First-principles data

Formula & Space group & Case & experiment & Functional & Remark & Result \\
\hline
Pd & Fm$\bar{3}$m, No. 225 & - & volume = 14.71 Å³/atom (diffraction) & r²SCAN & - & atomic volume 15.0 Å³/atom \\
LiMnPO$_{4}$ & I$\bar{4}$, No. 82 & (100) surface plane, 7.2 Å film & - & DFT-LDA & - & calculated energy band gap 1.35 eV \\
MgZnO2 & P3m1 & - & MgZnO2 (alloy, P63mc): band gap = 4.5 eV (film) & HSEsol & - & calculated largest eigenvalue gap in the neighborhood of the Fermi level 3.246 eV; calculated energy gap between occupied and unoccupied states 3.246 eV \\
hexagonal GeO$_{2}$ & - & (0001) surface plane, 9.5 Å film & - & r2SCAN+SOC & - & electron affinity (EA) 4.65 eV \\
Ni$_{2}$GeSi & P2$_{1}$, No. 4 & (001) surface plane, 9.2 Å film & - & r2SCAN+rVV10 & - & work function φ 4.70 eV \\
ZrCuSi2 & P4/nmm & neutral Cu vacancy, 32-atom cell & - & GGA-PBEsol & - & mean radial displacement of the defect's first coordination shell (positive outward) -0.059 Å; largest displacement magnitude among host-lattice atoms 0.179 Å \\
molybdenum aluminum boride (MoAlB) & C2/c, No. 15 & Pb$_{\mathrm{Al}}$ center, 1 in 10 & - & vdW-DF-cx & - & density of states within about 0.4 eV of the Fermi energy 0.259 states/eV per atom \\
Li2NbBiO6 & R-3 & (11-20) surface, 7.9 Å film & - & GGA-PBE & - & electron affinity (EA) 6.14 eV \\
MgCdSTe & P3m1 & - & - & GGA-PBE & - & length of lattice vector a 4.393 Å; unit cell dimension c 7.134 Å; crystal density 4.128 g/cm3; avg. NN distance r$_{NN}$ 2.576 Å; average distance d$_{avg}$ from Te to the 4 nearest atoms 2.780 Å \\
LaRu2Al2B & P4/mmm & neutral B vacancy, 24-atom cell & - & GGA-PBE & - & density of states within about 0.4 eV of the Fermi energy 0.570 states/eV per atom \\
SnGeSeTe & R3m, No. 160 & (11$\bar{2}$0) surface plane, 4.2 Å film & - & r²SCAN & - & calculated direct band gap 1.518 eV \\
magnesium cadmium zinc oxide (Mg$_{2}$CdZn$_{2}$O$_{5}$) & Cm, No. 8 & neutral H$_{\mathrm{i}}$ center, 30-atom cell, from the pure elements & - & DFT-LDA & doubtful: it includes the strain energy of another functional's geometry & formation energy -0.12 eV \\
lanthanum titanium silicide (LaTiSi$_{2}$) & Pmc2$_{1}$, No. 26 & - & - & RPBE & - & density of states within about 0.4 eV of the Fermi energy 0.806 states/eV per atom \\
intermetallic PdSn$_{4}$ & Ccce, No. 68 & (001) surface plane, 12.8 Å film & - & vdW-DF-cx & doubtful: it includes the strain energy of another functional's geometry & surface energy γ 0.93 J/m² \\
baddeleyite (ZrO$_{2}$) & - & Cl$_{\mathrm{O}}$ center (4-fold site), 1 in 16 & - & GGA-PBEsol & - & total magnetic moment per cell 0.999 μB; maximum atom-resolved spin moment 0.249 μB \\
B1 YAs & - & neutral Y$_{\mathrm{i}}$ center, 32-atom cell & - & GGA-PBE & - & density of states within about 0.4 eV of the Fermi energy 0.213 states/eV per atom \\
lithium cobalt manganese oxide (LiCoMnO$_{4}$) & Imma, No. 74 & - & - & GGA-PBE & - & length of lattice vector a 5.740 Å; lattice parameter b 5.762 Å; unit cell dimension c 8.018 Å \\
Ga$_{2}$TeSe & - & freestanding sheet & - & PBE+D3(BJ) & - & calculated energy band gap 1.69 eV \\
Pd3Hg & P63/mmc & - & - & MS2 & doubtful: it includes the strain energy of another functional's geometry & formation energy per atom -0.13 eV per atom \\
In$_{2}$AsSb & P3m1, No. 156 & (11$\bar{2}$0) surface plane, 4.4 Å film & InAs0.50Sb0.50 (alloy, zinc blende, F-43m): band gap = 0.11 eV (film, 5 K, magneto-infrared transmission) & GGA-PBEsol & - & calculated direct band gap 1.503 eV \\
fcc Y & Fm-3m & - & Y (phase not stated): band gap = 0 eV (metallic, no gap) & TPSS & - & calculated energy band gap 0.00 eV \\
rock-salt EuS & - & Sb$_{\mathrm{S}}$ center, 6.25% Sb & - & GGA-PBE & - & density of states within about 0.4 eV of the Fermi energy 0.906 states/eV per atom; spin polarization near E$_{F}$ 85.25 %; total magnetic moment per cell 110.8 μB; maximum atom-resolved spin moment 6.566 μB \\
Zn3SSeTe & P3m1, no. 156 & - & - & Stillinger-Weber (force field) & - & atomic volume 23.9 Å³/atom \\
InAl3O6 & R3 & Zn substituting for In, 1 in 4 & - & DFT-LDA & - & total magnetic moment per cell 1 μB; maximum atom-resolved spin moment 0.105 μB \\
chromium iron arsenide (CrFeAs) & P4/nmm, No. 129 & (100) surface plane, 7.1 Å film & - & GGA-PBEsol & doubtful & work function φ 4.58 eV \\
V$_{2}$AlC MAX phase & - & - & - & DFT-LDA & - & density of states within about 0.4 eV of the Fermi energy 0.554 states/eV per atom \\
TlSe-type TlInS$_{2}$ & I4/mcm, No. 140 & (100) surface plane, 11.6 Å film & - & r2SCAN+rVV10 & - & ionization energy 6.08 eV \\
hexagonal LiZnSb & - & (10$\bar{1}$0) surface plane, 11.6 Å film & - & SCAN & - & ionization energy 4.33 eV \\
CdSnI$_{3}$Br & Cm, No. 8 & freestanding sheet, 2 layers & - & DFT-LDA & doubtful & ionization energy 6.07 eV \\
intermetallic NiAg & P$\bar{6}$m2, No. 187 & - & - & r²SCAN & - & atomic volume 13.9 Å³/atom \\
PdTa$_{2}$N$_{3}$Br$_{3}$ & Cm, No. 8 & freestanding sheet, 1 layer & - & DFT-LDA & doubtful & ionization energy 6.38 eV \\
hafnium molybdenum carbide (HfMoC) & P3m1, No. 156 & (11$\bar{2}$0) surface plane, 4.7 Å film & - & PET-OMat-S (machine-learned potential) & - & surface energy γ 2.55 J/m² \\